Calculated properties

In the lab, PtS2 (P-3m1) shows a highest zone-centre phonon of 343 cm⁻¹ (film, Raman). GFN1-xTB (tight binding) predicts that 1T-PtS2 in P-3m1 (+3.38% shear strain between [1-100] and [0001]) (remark: doubtful: it relaxed to a cell whose proportions differ from the given one's by over 8%; without LO-TO splitting) has an ω_max(Γ) of 304 cm^-1.

PET-MAD-S 1.6 (machine-learned potential) gives C1 Mo2 N2 Zr1 in No. 107 (remark: without LO-TO splitting) an ω_max(Γ) of 663 cm^-1.

PBEsol predicts that TiAuZn in P4mm (remark: without LO-TO splitting) has an ω_max(Γ) of 236 cm^-1.

MACE-MPA-0 (machine-learned potential) predicts that TlAsTe2 in R3m (remark: without LO-TO splitting) has an ω_max(Γ) of 190 cm^-1.

Experimentally, unstrained S2 V1 (P-3m1) has a highest zone-centre phonon of 390 cm⁻¹ (powder, 5 K, far-infrared absorption in a CsI pellet). r2SCAN+D3(BJ) predicts that S2 V1 in No. 160 (-1.2% uniaxial strain along [1-100]) (remark: without LO-TO splitting) has an ω_max(Γ) of 446 cm^-1.

HSE06 predicts that Ti4N in Cmmm (remark: without LO-TO splitting) has an ω_max(Γ) of 605 cm^-1.

PBEsol gives Ru2 Ta1 in No. 65 (remark: without LO-TO splitting) an ω_max(Γ) of 227 cm^-1.

PBEsol predicts that Al3 Cu1 N2 S2 in No. 115 (remark: without LO-TO splitting) has an ω_max(Γ) of 647 cm^-1.